Simulation summary

With MS-B86bl, we obtain for the tetragonal RhPd5(101) surface [P4/mmm] (8.0 Å thick film) (remark: doubtful: it includes the strain energy of another functional's geometry) a specific surface energy of 1.85 J m⁻². With GGA-PBEsol, we obtain for tetragonal MnFePd2Ni4 [P4/mmm] (ε_biaxial = +0.5%, strain plane (001)) (remark: doubtful: the average over energy may be far from the value at the Fermi level itself, and can even change the other way) a spin polarization P close to the Fermi level of -27.49 %. Calculations on the rhombohedral IrCu3(11-20) surface [R-3m] (7.8 Å thick film) with r2SCAN+SOC (remark: doubtful) yield an electronic density of states near the Fermi level (within about 0.2 eV) of 0.578 states/eV per atom. Calculations on cubic Fe3Ge [Fm-3m] with HSE06 yield a magnetic moment of 2.07 μB/atom. When Fe3Ge (Fm-3m) is measured, the saturation moment per atom is 1.323 μB (saturation magnetisation). Calculations on the monoclinic Ga4AlN3P2(100) surface [C2] (15.4 Å thick film) with HISS (remark: doubtful: it includes the strain energy of another functional's geometry) yield a specific surface energy of 2.31 J m⁻². Calculations on tetragonal ordered In0.5Ga0.5P [P4/mmm] with GGA-PBEsol yield an electronic density of states near the Fermi level (within about 0.4 eV) of 0.460 states/eV per atom and a mixing enthalpy with respect to Fm-3m InP and Fm-3m GaP of 49.61 meV per atom. Calculations on the tetragonal Sc2InN3(100) surface [P4/nmm] (8.0 Å thick film) with MS-B86bl (remark: doubtful: it includes the strain energy of another functional's geometry) yield a specific surface energy of 2.36 J m⁻². With GGA-PBEsol, we obtain for Sn substituting for Ga (site 1 of 3) in La2Rh3PdGa4 [C222] (1 in 12) a substitutional energy of 0.16 eV.